First-principles data

compound & symmetry & case & functional & remark & result & observed \\
\hline
molysite (FeCl3) & R-3 & +3% uniaxial strain along [11-20] & HSEsol & not the ground state & largest local magnetic moment (spin contribution) 4.106 μ_B & unstrained FeCl3 (R-3): ordered moment 4.3 μB (for Fe, 4.2 K, neutron diffraction) \\
w-boron nitride & - & +2.4% biaxial strain parallel to (0001), zero out-of-plane strain & PET-OMAD-S (machine-learned potential) & - & min. optical phonon freq. at Γ (imag. as negative) 429.5 cm⁻¹ & - \\
Gd2SiWO8 & I-4, tetragonal & under 2 GPa & PBEsol & - & unit-cell edge length a 5.060 angstrom; lattice constant c 10.98 angstrom; ρ 7.731 g/cm3; avg. NN distance rNN 1.831 angstrom; shortest Gd nearest-neighbour distance 2.300 angstrom; longest Gd–neighbour distance in the first coordination sphere 2.440 angstrom & - \\
Sc2GaAlN4 & P3m1 & at 3 GPa & PBE & - & min. optical phonon freq. at Γ (imag. as negative) 97.20 cm⁻¹ & - \\
CdTiCl6 & - & sheet, +2.4% biaxial strain in its plane & PBEsol & - & avg. NN distance rNN 2.383 angstrom; thickness t measured between outermost atomic centres 2.760 angstrom; shortest Cd nearest-neighbour distance 2.621 angstrom; longest Cd–neighbour distance in the first coordination sphere 2.621 angstrom & - \\
MnRhAs & P-62m, hexagonal & - & PET-OMat-S (machine-learned potential) & - & E_form -0.33 eV atom⁻¹ & - \\
PdZnPb8 & C222, orthorhombic & under biaxial strain of +2.4% in the (010) plane & PBEsol & doubtful: the k-mesh, or the interpolation on it, may be too coarse & D(E) averaged from about 0.2 eV below to about 0.2 eV above EF 0.502 states/eV per atom & - \\
CsNbWO6 & Imma, orthorhombic & - & PBE & - & calculated VBM–CBM gap 2.74 eV & CsNbWO6 (alloy, Fd-3m): band gap 3.5 eV (diffuse reflectance) \\
B2 potassium iodide & - & - & PBE & - & calculated direct band gap 3.581 eV & KI (Fm-3m): band gap 6.3 eV \\
In2Ga3AlN6 & P3m1 & - & GFN1-xTB (tight binding) & without LO-TO splitting & top zone-centre optical mode 511 cm⁻¹ & - \\
CsCl-type InRh & Pm-3m, cubic & - & r2SCAN & - & atomic volume 16.5 Å³/atom & volume 16.32 Å³/atom (diffraction) \\
BaMnPBi & I4/mmm & - & LDA & doubtful: it includes the strain energy of another functional's geometry & E_form -0.57 eV atom⁻¹ & - \\
potassium cobalt fluoride (KCoF3) & P4/mmm, tetragonal & under 6 GPa & PBEsol & - & calculated VBM–CBM gap 0.00 eV & - \\
ordered Ga0.25In0.75N & P3m1, trigonal & - & PET-OMAD-S (machine-learned potential) & - & atomic volume 14.5 Å³/atom & - \\
GeBiInTe4 & - & 2D sheet & r2SCAN & - & calculated direct band gap 0.924 eV & - \\
WMo2Si6 & C222, orthorhombic & under uniaxial strain of -1.6% in the [001] direction & PBE & - & elastic strain energy 4.026 meV/atom; uniaxial stress (tension positive) -6.003 GPa & - \\
yttrium oxide (Y2O3) & R-3c, rhombohedral & under biaxial strain of -0.75% in the (0001) plane & PBE & - & atomic volume 14.7 Å³/atom & unstrained Y2O3 (Ia-3): volume 14.87 Å³/atom (diffraction) \\
sinoite (disilicon dinitride oxide) & - & under biaxial strain of -4.5% in the (010) plane & PBEsol & doubtful & harmonic mean of the directional hole effective masses 2.540 m_e & - \\
Ga2AlN2Sb & P3m1, trigonal & - & PBEsol & - & D(E) averaged from about 0.4 eV below to about 0.4 eV above EF 0.197 states/eV per atom & - \\
InBAsP & R3m, rhombohedral & - & r2SCAN & - & atomic volume 19.4 Å³/atom & - \\
cesium lithium molybdate (CsLiMoO4) & Cm, monoclinic & - & PBE & doubtful & electron band mass 3.48 m_e & - \\
PbSnGeTe4 & - & 2D sheet, in-plane strain: +1.6%, biaxial & PBE & - & calculated VBM–CBM gap 0.00 eV & - \\
MnPt6Si & P4/mmm, tetragonal & - & RPBE & not the ground state; doubtful & largest local magnetic moment (spin contribution) 3.789 μ_B & - \\
ordered Sn0.375Si0.125Ge0.5 & P-43m, cubic & - & LDA & - & E_form 0.05 eV atom⁻¹ & - \\
wurtzite InP & P63mc & - & GW (G₀W₀@PBE) & - & calculated VBM–CBM gap 1.26 eV & InP (P63mc): band gap 1.42 eV (nanostructure, 300 K, photoluminescence) \\
Li4CaN2 & I41/amd, tetragonal & under biaxial strain of +2.4% in the (001) plane & PBE+D3(BJ) & - & atomic volume 13.1 Å³/atom & - \\
monoclinic sodium hexafluoroscandate & - & under biaxial strain of +2% in the (001) plane & PBEsol & - & atomic volume 13.4 Å³/atom & unstrained Na3ScF6 (P21/c): volume 13.20 Å³/atom (diffraction) \\
ordered Sr0.5Ca0.5TiO3 & I-42m, tetragonal & -4.5% biaxial strain parallel to (001), zero out-of-plane strain & PBEsol & doubtful & electron band mass 0.89 m_e & - \\
Ag3Au2InSn2 & Pm, monoclinic & under uniaxial strain of -0.8% in the [001] direction & WC & - & D(E) averaged from about 0.2 eV below to about 0.2 eV above EF 0.318 states/eV per atom & - \\
Co2NiMn & I4/mmm & on the lattice of Co2NiAl & rSCAN & - & net magnetization 2.00 μB per atom & - \\
BaTiO3 & P63/mmc & - & r2SCAN & - & calculated direct band gap 2.104 eV & BaTiO3 (P4mm): smallest direct gap 3.05 eV (298 K, optical absorption) \\
VWN2 & Pmm2 & +1.6% biaxial strain in the (001) plane & PBE & - & D(E) averaged from about 0.2 eV below to about 0.2 eV above EF 0.510 states/eV per atom; elastic strain energy 11.66 meV/atom; mean in-plane normal stress in the tension-positive convention 12.41 GPa & - \\